DFT results

Q: What does HSEsol give for the (010) FeMnS$_{3}$ surface (P2$_{1}$/m) (9.7 Å thin film)?
A: The calculated band gap is 0.00 eV.

Task: estimate the vdW-DF3-opt2 result for Mg$_{2}$CaBaP$_{2}$H$_{2}$ (Imma).
Answer: calculated band gap 1.36 eV

Task: estimate the HSE06+D3 result for a sheet of SnPtO4 (C2/m) (1 layer).
Answer: calculated band gap 3.79 eV

Task: estimate the HSE06 result for a (100)-oriented surface of rubidium tetrachlorochromate(II) (I4/mmm) (5.0 Å thin film).
Answer: calculated band gap 2.73 eV

Task: estimate the PBEsol result for the (10$\bar{1}$0) CaSb surface (P6$_{3}$/mmc) (4.1 Å thin film).
Answer: calculated band gap 0.00 eV

Task: estimate the HSE06 result for the (100) Nb$_{6}$Ti$_{2}$Zr surface (C2/m) (9.6 Å thin film).
Answer: calculated band gap 0.00 eV

Q: What does HSE12 give for the (010) MoZr$_{2}$HfC$_{4}$ surface (C2/m) (4.8 Å thin film)?
A: The calculated band gap is 0.00 eV.

Task: estimate the optB86b-vdW result for the (110) surface of BaZrWN4 (P21/m) (8.0 Å film) (remark: doubtful: the cells may differ in a second way, such as a distortion that only some of them made, so their differences needn't come from the stated change).
Answer: calculated band gap 1.78 eV

Task: estimate the r2SCAN+D3(BJ) result for PtCd4 (I4/m).
Answer: calculated band gap 0.00 eV

Task: estimate the HSE06+D3 result for ordered Al$_{0.5}$In$_{1.5}$Se$_{5}$ (P1).
Answer: calculated band gap 2.14 eV

Task: estimate the HSE06 result for TiK2F5 (100) (Immm) (film thickness 4.0 Å).
Answer: calculated band gap 2.43 eV

Q: What does r2SCAN give for the (010) IrPTe surface (Pmn2$_{1}$) (14.7 Å thin film)?
A: The calculated band gap is 0.00 eV.

Q: What does r2SCAN give for the (110) surface of CaY2Au2CuIn3 (Amm2) (3.6 Å film)?
A: The calculated band gap is 0.00 eV.

Q: What does HISS give for CoRaN$_{3}$ (C2/m)?
A: The calculated band gap is 0.98 eV.

Q: What does LDA give for the (11-20) surface of YTlGeBr6 (P312) (14.4 Å film)?
A: The calculated band gap is 3.32 eV.

Q: What does PBEsol give for PtPd$_{5}$Sc$_{2}$Si (Cm)?
A: The calculated band gap is 0.00 eV.

Q: What does r2SCAN+D4 give for the (10$\bar{1}$0) TlMg$_{2}$ surface (P$\bar{6}$2m) (21.1 Å thin film)?
A: The calculated band gap is 0.00 eV.

Q: What does HSE12s give for the (001) silver tellurite surface (P2$_{1}$/c) (10.8 Å thin film)?
A: The calculated band gap is 3.13 eV.

In experiments on bulk PtCaAs (I41md), the band gap is 0 eV (a metal, no gap).
Task: estimate the HSE06 result for the (110) PtCaAs surface (Pmc2$_{1}$) (11.7 Å thin film).
Answer: calculated band gap 0.59 eV

Q: What does r2SCAN give for RhRuTe$_{4}$ (P2$_{1}$/c)?
A: The calculated band gap is 0.00 eV.

Q: What does LDA give for the (110) zinc orthostannate surface (Cmmm) (9.6 Å thin film)?
A: The calculated band gap is 1.57 eV.

Q: What does HISS give for Al$_{3}$RhIr$_{2}$Hf$_{3}$ (P$\bar{6}$2m)?
A: The calculated band gap is 0.00 eV.

Q: What does r2SCAN give for Al$_{3}$Co$_{3}$CuTa$_{2}$ (Amm2)?
A: The calculated band gap is 0.00 eV.

Q: What does mBEEF give for Fe$_{4}$Te$_{3}$SeS$_{4}$ (Cm)?
A: The calculated band gap is 0.00 eV.

Q: What does HSE06 give for Ba2NbN3 (C2/c)?
A: The calculated band gap is 2.95 eV.

Q: What does HSE06 give for Ta5Ni8 (R-3m)?
A: The calculated band gap is 0.00 eV.

Q: What does HSE12s give for the (001) surface of PoSe3 (Im-3m) (17.6 Å film)?
A: The calculated band gap is 0.00 eV.

Q: What does PBEsol give for the (010) Al$_{4}$Cu$_{2}$Ti$_{3}$ surface (C2/m) (4.2 Å thin film)?
A: The calculated band gap is 0.00 eV.

Task: estimate the r2SCAN+D3(BJ)-ATM result for the (100) Al$_{2}$CuAgS$_{4}$ surface (I$\bar{4}$2m) (10.6 Å thin film).
Answer: calculated band gap 1.11 eV

Task: estimate the HSE06 result for Mg6Pd2Cu (P-3m1).
Answer: calculated band gap 0.00 eV

Q: What does HSE06 give for CsRbPb2Br6 (P4/mmm)?
A: The calculated band gap is 2.33 eV.

Q: What does PBEsol give for Bi$_{4}$Ir$_{4}$TeS$_{3}$ (R3)?
A: The calculated band gap is 0.38 eV.